{"formula": "Au2ScBO4", "sg": "I-4", "xc": "SevenNet-0 (machine-learned potential)", "volume [Å³ per atom]": 12.8}
{"formula": "ordered ZnS0.25Se0.75", "sg": "P3m1", "case": "under an applied pressure of 4.5 GPa", "xc": "PET-OMat-S (machine-learned potential)", "volume [Å³ per atom]": 21.3}
{"formula": "InAl2P2As", "sg": "I-4m2", "case": "biaxially strained by -4.5% in the (110) plane", "xc": "DFT (PBEsol)", "volume [Å³ per atom]": 21.7}
{"formula": "Pd2Cl5F3", "sg": "Cm", "xc": "CHGNet 0.3.0 (machine-learned potential)", "volume [Å³ per atom]": 21.2}
{"formula": "AgBi3S6", "sg": "P-1", "xc": "DFT (PBEsol)", "volume [Å³ per atom]": 23.9}
{"formula": "CSi7", "sg": "R3", "xc": "DFT (PBEsol)", "volume [Å³ per atom]": 15.6}
{"formula": "In4N3P", "sg": "P3m1", "xc": "DFT (PBEsol)", "volume [Å³ per atom]": 17.6}
{"formula": "In2Ga3N4Sb", "sg": "R3m", "xc": "r²SCAN+SOC", "volume [Å³ per atom]": 16.6}
{"formula": "Ca2CN2I2", "sg": "C2/m", "xc": "PET-OMAD-S (machine-learned potential)", "volume [Å³ per atom]": 24.8}
{"formula": "ordered Sr1.5Ca0.5NF", "sg": "R-3m", "xc": "PET-MAD-S 1.6 (machine-learned potential)", "volume [Å³ per atom]": 18.2}
{"formula": "spinel CdIn2O4", "sg": "Fd-3m", "case": "+2.4% biaxial strain in the (111) plane", "measured": "unstrained CdIn2O4 (Fd-3m): volume = 13.75 Å³/atom (diffraction)", "xc": "MACE-MPA-0 (machine-learned potential)", "volume [Å³ per atom]": 14.9}
{"formula": "RbPBr6", "sg": "C2/m", "case": "biaxially strained by +1.5% in the (001) plane", "xc": "DFT-LDA", "volume [Å³ per atom]": 30.7}
{"formula": "Rb2ZnSe2", "sg": "Ibam", "xc": "HSE06 hybrid DFT", "volume [Å³ per atom]": 32.8}
{"formula": "Sc4In3N7", "sg": "R3m", "case": "uniaxial strain ε = -3% along [0001]", "xc": "r2SCAN meta-GGA", "volume [Å³ per atom]": 11.7}
{"formula": "Cu3N", "sg": "Pm-3m", "measured": "volume = 13.87 Å³/atom (diffraction)", "xc": "HSE06 hybrid DFT", "volume [Å³ per atom]": 13.9}
{"formula": "ordered Cs0.5Rb0.5S", "sg": "Imm2", "xc": "rMS-RPBEl", "volume [Å³ per atom]": 44.9}
{"formula": "MoNi4", "sg": "R-3m", "measured": "MoNi4 (I4/m): volume = 11.66 Å³/atom (diffraction)", "xc": "EAM (force field)", "volume [Å³ per atom]": 12.1}
{"formula": "ZrSc2Pt3Pd3In3", "sg": "Imm2", "case": "biaxially strained by -1% in the (100) plane", "xc": "HISS", "volume [Å³ per atom]": 17.3}
{"formula": "MgCaO2", "sg": "R-3m", "case": "biaxially strained by -0.8% in the (0001) plane", "xc": "DFT (PBEsol)", "volume [Å³ per atom]": 11.3}
{"formula": "ordered Ba0.5Sr0.5SO4", "sg": "R-3", "case": "under an applied pressure of 15 GPa", "xc": "HSE06 hybrid DFT", "volume [Å³ per atom]": 12.1}
{"formula": "Mg3SnTe4", "sg": "R-3m", "xc": "MACE-MPA-0 (machine-learned potential)", "volume [Å³ per atom]": 28.3}
{"formula": "MgCdZnO3", "sg": "P-3m1", "case": "uniaxial strain ε = -3% along [0001]", "xc": "MACE-MPA-0 (machine-learned potential)", "volume [Å³ per atom]": 11.0}
{"formula": "PbGaAlTe4", "sg": "P4/nbm", "xc": "B3LYP", "volume [Å³ per atom]": 35.3}
{"formula": "ScPdAg4", "sg": "F-43m", "xc": "r2SCAN meta-GGA", "volume [Å³ per atom]": 18.0}